[r2SCAN] tin lead silicide SnPb9Si2 (P-4m2): crystal density = 7.576 g/cm^3, average nearest-neighbor distance = 2.862 Å, lattice parameter a = 4.676 Å, lattice constant c = 20.45 Å, Pb-site bond length averaged over the 4 nearest neighbours = 2.925 Å
[r2SCAN] IrNiCu2 (C2/m), +1% biaxial strain in the (100) plane: lattice parameter a = 8.543 Å, lattice parameter b = 2.592 Å, lattice constant c = 4.479 Å, crystal density = 12.90 g/cm^3, average nearest-neighbor distance = 2.550 Å, shortest Ni–neighbor distance in the first coordination shell = 2.541 Å
[HSE06+D3] LuGaCl6 (C2), on the lattice of InGaCl6: photon energy at which the absorption coefficient reaches 10 μm⁻¹ = 5.451 eV, optical reflectivity at a wavelength of 589 nm = 8.363 %, refractive index n (λ = 589 nm) = 1.814, extinction coefficient k at 589 nm = 0.000, refractive index n (λ = 193 nm) = 2.012, extinction coefficient k at 193 nm = 0.219
[rVV10] titanium zirconium molybdenum selenide Ti2ZrMoSe8 (P2/m): formation energy per atom = -0.92 eV/atom
[vdW-DF2] barium lanthanum silver selenide BaLaAgSe3 (P21/m): median of the optical transition energies = 4.788 eV
[HSE06] MgCd2SSe2 (Imm2): computed E_gap = 2.16 eV
[r2SCAN] CrCo (Pnma), at 20 GPa: lattice parameter a = 4.204 Å, lattice parameter b = 3.879 Å, lattice constant c = 4.864 Å, crystal density = 9.289 g/cm^3, average nearest-neighbor distance = 2.369 Å, shortest Cr–neighbor distance in the first coordination shell = 2.369 Å
[MACE-MPA-0 (machine-learned potential)] sodium mercury phosphide Na4HgP2 (R-3m): mean atomic volume = 26.1 Å3/atom; vs observed: volume 26.32 Å³/atom (diffraction)
[r2SCAN] intermetallic ZnBi2 (P-3m1): mean Fermi velocity ⟨vF⟩ = 7.760 10⁵ m/s
[PBEsol] CN3Ti5W3 (Imm2), at 2 GPa: computed E_gap = 0.00 eV
[LDA] intermetallic Mg3Dy (Fm-3m) (remark: not the ground state): net magnetic moment μ = 1.16 μB/atom
[r2SCAN+D4] YbI2 (ytterbium(II) iodide) (Pnnm): mean atomic volume = 39.6 Å3/atom
[SevenNet-l3i5+D3(BJ) (machine-learned potential)] HgBr2 (mercuric bromide) (Cmc21), at 1.5 GPa: lowest zone-centre optic mode frequency (negative when imaginary) = 19.05 cm-1
[SCAN+rVV10] Br6SbSnTl (P312): mean atomic volume = 36.6 Å3/atom
[EAM (force field)] intermetallic MoNi2 (P6/mmm): mean atomic volume = 13.1 Å3/atom
[AM05] intermetallic Hf2CrZn (P4/mmm): mean atomic volume = 16.7 Å3/atom
[HSE06+D3] ordered AsSe1.5S0.5 (Cm) (remark: doubtful: the result may have an error that comes from the set-up or the analysis): first-shell ⟨d⟩ at the As site = 2.532 Å
[r2SCAN+rVV10] tantalum molybdenum carbide TaMo2C2 (R-3m): mean atomic volume = 11.9 Å3/atom
[rMS-RPBEl] CuO6Si2Zn (R3): density of states within about 0.2 eV of the Fermi energy = 0.348 states/eV per atom, spin polarisation near the Fermi level = -100 %, largest single-site spin moment (m_max) = 0.663 μB
[optB88-vdW] rhombohedral graphite (carbon), -0.75% uniaxial strain along [11-20]: mean atomic volume = 8.7 Å3/atom; vs observed: unstrained C (R-3m): volume 8.74 Å³/atom (diffraction)
[HSE06+D3(BJ)] calcium tin zinc oxide CaSnZn2O4 (Imm2) (remark: doubtful: it includes the strain energy of another functional's geometry): formation energy per atom = -1.58 eV/atom
[LDA] ScNiCoGe (F-43m), at 15 GPa: density of states within about 0.2 eV of the Fermi energy = 0.781 states/eV per atom, mean Fermi velocity ⟨vF⟩ = 3.073 10⁵ m/s
[r2SCAN+D3(BJ)] ClCs6F3H2 (Cm): conduction-band effective mass = 0.58 m_e
[vdW-DF3-opt1] Ag2GeLaSb (P4/nmm) (remark: doubtful): density of states within about 0.2 eV of the Fermi energy = 0.163 states/eV per atom